r2SCAN predicts that Ga2GeO5 (Pnnm) has a bulk modulus B of 132 GPa. r²SCAN+U predicts that BiFeO3 (Pc) has a bulk modulus B of 83 GPa. In experiments on BiFeO3 (R3c), the bulk modulus is 100 GPa (powder, synchrotron XRD in a diamond anvil cell at room temperature). r2SCAN gives Co2Rh4Be3Al2 (I4/mmm) a bulk modulus B of 208 GPa. r2SCAN gives Zn2V2O7 (P-1) a bulk modulus B of 93 GPa. Experiment gives Zn2V2O7 (C2/c) a bulk modulus of 58 GPa (powder, synchrotron XRD under pressure). r2SCAN predicts that monoclinic zinc iron sulfide ZnFe₂S₄ (Pc, #7) has a bulk modulus B of 36 GPa. r2SCAN predicts that orthorhombic Ti₅B₉C (Amm2, #38) has a bulk modulus B of 266 GPa. r2SCAN predicts that MnPdGa4 (I4/mmm) has a bulk modulus B of 91 GPa. r2SCAN gives Ba2BiCoO6 (I4/mmm) a bulk modulus B of 118 GPa. r2SCAN predicts that Mg3SiO4F2 (Pnma) has a bulk modulus B of 122 GPa. r2SCAN predicts that rhombohedral manganese osmium iridium boride Mn₃OsIr₈B₄ (R3m, #160) has a bulk modulus B of 269 GPa. r²SCAN+rVV10 gives AgI (Fm-3m) a bulk modulus B of 43 GPa. Measurements on it find a bulk modulus of 26 GPa (B1, 298 K, high-pressure phase, extrapolated to zero pressure, Birch-Murnaghan fit with K0' assumed 5.4, high-pressure X-ray diffraction). r²SCAN+rVV10 gives YPdAs (Pnma) a bulk modulus B of 120 GPa.